Crystal; Symmetry; System; Theory; Calculated widest gap in the density of states around EF [eV]; Calculated energy gap between occupied and unoccupied states [eV]; lab value
KNaSe; Pnma; -; PBE+D3(BJ); 2.243; 2.243; -
ordered Ga₁.₅Al₀.₅O₃; R3; neutral gallium antisite on the aluminum site (GaAl), supercell of 40 atoms; r2SCAN; 4.120; 4.120; Ga1.5Al0.5O3 (alloy, monoclinic beta, C2/m): band gap 5.15 eV (film, XPS energy loss onset)
SnSSe; P3̄m1; biaxially strained by -0.8% in the ordered crystal's own (0001) plane; PBE+D3(BJ); 0.764; 0.764; SnSSe (alloy, P-3m1): band gap 1.59 eV (nanostructure, diffuse reflectance)
beta-Si3N4; P63/m; neutral Si vacancy, 42-atom cell; r2SCAN; 3.826; 0.000; undoped Si3N4 (cubic spinel, Fd-3m): band gap 4.8 eV (powder, soft X-ray absorption and emission spectroscopy)